Compound, Symmetry, System, Theory, Remark, Result, experiment
AsP(11-20) surface, R3m, film 5.4 angstroms in thickness, GGA-PBEsol, -, theoretical Eg 0.26 eV, "bulk P0.5As0.5 (alloy, Cmce): band gap 0.26 eV (absorption edge from polarised infrared reflection)"
ordered Sc0.5In0.5N(110) surface, P4/mmm, film 9.1 angstroms in thickness, GGA-PBEsol, -, surface energy 1.04 J m-2, -
NbSSe, P63mc, "freestanding sheet, 4 layers thick", PW91, doubtful, workfunction 5.90 eV, -
TaW2MoN4, Amm2, "carbon at the nitrogen position (CN) (next to 2 Ta and 4 W), 12.5% C doping", r²SCAN, -, mean density of states in a window of roughly ±0.4 eV centred on EF 0.390 states/eV per atom, -
platinum(001) surface, -, film 9.9 angstroms in thickness, PBE+rVV10L, -, workfunction 5.74 eV, "Pt (Fm-3m): work function 5.64 eV (polycrystal, photoelectric effect)"
PtPdTe2Se2, Pm, "freestanding sheet, 1-layer slab", optB88-vdW, doubtful, electron affinity χ 5.15 eV, -
CoSi2, -, "(111) film, about 12 Å thick, with Ti for the outermost Si", revPBE, -, workfunction 2.86 eV, -
Sn2ZnO3, C2/m, "(100) surface, 4.4 Å film", GGA-PBEsol, -, surface energy 0.61 J m-2, -
Hf2Ni8AsP3, Amm2, -, revTPSS, doubtful: it includes the strain energy of another functional's geometry, formation energy referenced to the P42/mnm phases of HfNi4As2 and HfNi4P2 3.388 meV/atom, -
BaFe2PAs, I4mm, "cesium at the barium position (CsBa), substitution level 1/5", BLYP, -, mean density of states in a window of roughly ±0.4 eV centred on EF 0.775 states/eV per atom, -
MnFe, -, "(101) film, about 8 Å thick ({111} on the underlying cubic axes), with Pt for the outermost Mn", GGA-PBEsol, "doubtful: the cells may be in different spin or electronic states, so their differences needn't come from the stated change", average nearest-neighbor distance 2.385 Å; thickness excluding van der Waals radii 6.449 Å; nearest-neighbour distance from a substitution site to the rest of the slab 2.441 Å, -
ordered Ga0.5Al0.5N(010) surface, Cm, film 7.9 angstroms in thickness, GGA-PBEsol, -, theoretical minimum direct band gap 2.122 eV, -